Task: estimate the HSE06 result for Cl2 In2 S7 Sb4 Se1 [P1, No. 1].
Answer: theoretical band gap 1.78 eV

Task: estimate the PBEsol result for Fe1 P4 Ru1 [P2/m, No. 10].
Answer: theoretical band gap 0.24 eV

Task: estimate the evGW0@r²SCAN result for Ga3 P2 Sb1 [Cm, No. 8].
Answer: theoretical band gap 1.01 eV
Experimentally, Ga3 P2 Sb1 (alloy, F-43m) has a band gap of 1.65 eV (film).

Q: What does PBEsol give for Ti2CrGa2 [P4/mbm]?
A: The theoretical band gap is 0.00 eV.

Task: estimate the PBEsol result for Ba2 Ge6 Ni1 Pt1 [Amm2, No. 38].
Answer: theoretical band gap 0.00 eV

Task: estimate the HSE06 result for O7 Sb2 Sr2 [Cmcm, No. 63].
Answer: theoretical band gap 0.49 eV
Experiment gives O7 Sb2 Sr2 (weberite, Imma) a band gap of 4.0 eV.

Task: estimate the HISS result for the (11-20) surface of NbAu2 [P6/mmm] (9.2 Å film).
Answer: theoretical band gap 0.00 eV

Task: estimate the PBEsol result for the Bi1 La1 Ni2 Sb1 (100) surface [P4/nmm, No. 129] (thickness t = 4.5 Å).
Answer: theoretical band gap 0.00 eV

Task: estimate the HISS result for the (100) surface of TaCo3 [I4/mmm] (5.4 Å film).
Answer: theoretical band gap 0.00 eV

Task: estimate the HISS result for the Al1 Ga3 Se1 Te5 (010) surface [Cm, No. 8] (thickness t = 8.3 Å).
Answer: theoretical band gap 2.35 eV

Q: What does PBEsol give for the Co2 Nb1 Sc1 (110) surface [P4/mmm, No. 123] (thickness t = 8.6 Å)?
A: The theoretical band gap is 0.00 eV.

Task: estimate the HSE06 result for Cr2 O8 Rb2 Sr1 [R-3m, No. 166].
Answer: theoretical band gap 4.51 eV

Q: What does LDA give for the (100) surface of CdSe [Pmmn] (8.6 Å film)?
A: The theoretical band gap is 1.28 eV.
In experiments on bulk CdSe (P63mc), the band gap is 1.7 eV (300 K).

Q: What does HSE06 give for Be2 Li1 Na1 Sb2 [P4mm, No. 99]?
A: The theoretical band gap is 1.31 eV.

Task: estimate the rev-vdW-DF2 result for Hf1 S1 Te3 W1 [Cm, No. 8].
Answer: theoretical band gap 0.00 eV

Q: What does LDA give for the Al1 Ga1 La1 Pd1 (11-20) surface [R3m, No. 160] (thickness t = 4.2 Å)?
A: The theoretical band gap is 0.00 eV.